DFT results

When Mg2Zn2S3Te (space group Amm2, no. 38) (-3.6% uniaxial strain along [010]) is calculated with PBEsol (remark: doubtful), the mean electronic relative permittivity is 5.755 and the long-wavelength refractive index (mean over directions) is 2.399.
When Sc4InAl (space group P-6m2, no. 187) is calculated with LAK, the formation energy is -0.39 eV per atom.
We ran r²SCAN on Sc3GeSe2 (space group Immm, no. 71) and found that its lattice constant a is 3.876 Å, its lattice constant b is 5.465 Å, its lattice constant c is 11.70 Å, its density is 4.897 g/cm³, its mean distance to the nearest neighbour is 2.704 Å and its shortest distance from Se to its first shell of neighbours is 2.736 Å.
When CoZnSb (space group F-43m) is calculated with MACE-MPA-0 (machine-learned potential), the longitudinal speed of sound in a polycrystal is 4.059 km/s, the transverse speed of sound in a polycrystal is 1.957 km/s and the elastic Debye temperature is 254.1 K.
When MgSnO3 (space group R3c) is calculated with PBEsol, the calculated smallest direct gap is 2.550 eV.
When ZrSnS4 (space group P2/m) is calculated with r²SCAN (remark: doubtful: the gap is so narrow that the bands may be inverted), the mean electron effective mass is 0.42 electron masses.
Experiment gives unstrained VRh (P4/mmm) a volume of 13.58 Å³/atom (diffraction). When VRh (space group Cmmm, no. 65) (+4.5% biaxial strain in the (100) plane) is calculated with PBEsol, the volume is 13.7 Å³ per atom.
When COS (space group R3m, no. 160) (at 1.5 GPa) is calculated with r2SCAN+rVV10, the volume is 17.6 Å³ per atom.